DFT results

PBE predicts that orthorhombic hafnium tungsten oxide (Hf3WO8) in Cmmm, orthorhombic ((001)-plane biaxial strain: -0.5%) has an a-axis lattice constant of 6.788 Å, a b of 6.870 Å, a lattice constant c of 6.370 Å, a mass density of 9.472 g cm⁻³, an average nearest-neighbor distance ⟨dNN⟩ of 2.052 Å and a minimum first-shell coordination distance d_min of Hf of 2.071 Å.
PBE gives monoclinic Al5PAs2Sb2 in Cm, monoclinic (+1.2% [001] uniaxial strain) an a-axis lattice constant of 13.77 Å, a b of 4.150 Å, a lattice constant c of 10.31 Å, a mass density of 3.635 g cm⁻³, an average nearest-neighbor distance ⟨dNN⟩ of 2.496 Å and a minimum first-shell coordination distance d_min of Sb of 2.645 Å.
r²SCAN predicts that Sr2TiNbO6 in P4/mmm (+1.5% biaxial strain in the (001) plane) has an a-axis lattice constant of 5.700 Å, a lattice constant c of 3.954 Å, a mass density of 5.326 g cm⁻³, an average nearest-neighbor distance ⟨dNN⟩ of 2.160 Å, a minimum first-shell coordination distance d_min of O of 1.977 Å and a largest O–ligand distance in the first coordination shell of 2.018 Å.
PBEsol predicts that tetragonal FePt2Ni9 intermetallic in P4/mmm, tetragonal ((110)-plane biaxial strain: +3%) has an a-axis lattice constant of 3.587 Å, a lattice constant c of 10.99 Å, a mass density of 11.46 g cm⁻³, an average nearest-neighbor distance ⟨dNN⟩ of 2.474 Å, a minimum first-shell coordination distance d_min of Pt of 2.475 Å and a largest Pt–ligand distance in the first coordination shell of 2.620 Å.
r²SCAN gives VCoSi in F-43m an a-axis lattice constant of 5.381 Å, a mass density of 5.881 g cm⁻³, an average nearest-neighbor distance ⟨dNN⟩ of 2.330 Å, a minimum first-shell coordination distance d_min of Si of 2.330 Å and a largest Si–ligand distance in the first coordination shell of 2.330 Å.
Measurements on unstrained IrMn (P4/mmm) find a = 2.726, c = 3.643 Å (diffraction). LDA predicts that tetragonal IrMn intermetallic in P4/mmm, tetragonal (+1.5% [110] uniaxial strain) has an a-axis lattice constant of 2.619 Å, a lattice constant c of 3.572 Å, a mass density of 16.75 g cm⁻³, an average nearest-neighbor distance ⟨dNN⟩ of 2.560 Å, a minimum first-shell coordination distance d_min of Mn of 2.560 Å and a largest Mn–ligand distance in the first coordination shell of 2.619 Å.
PBEsol gives orthorhombic Ga2Al2SbAs3 in Fmm2, orthorhombic (P = 4 GPa) an a-axis lattice constant of 8.051 Å, a b of 8.045 Å, a lattice constant c of 11.35 Å, a mass density of 4.880 g cm⁻³, an average nearest-neighbor distance ⟨dNN⟩ of 2.436 Å and a minimum first-shell coordination distance d_min of Al of 2.412 Å.
PBE+U predicts that Sc2V3InO9 in P63cm has an a-axis lattice constant of 5.891 Å and a lattice constant c of 12.00 Å.